Simulation summary

Calculations on BeCd3S2Te2 in R3m with PET-OMAD-S (machine-learned potential) (remark: without LO-TO splitting) yield a top optical phonon of 571 cm⁻¹.
Experimentally, unstrained ZnO (P63mc) has a volume of 11.90 Å³/atom (293 K, diffraction). Calculations on ZnO (under uniaxial strain of +2% in the [11-20] direction) with DFT (r2SCAN) yield a volume of 11.9 Å³ per atom.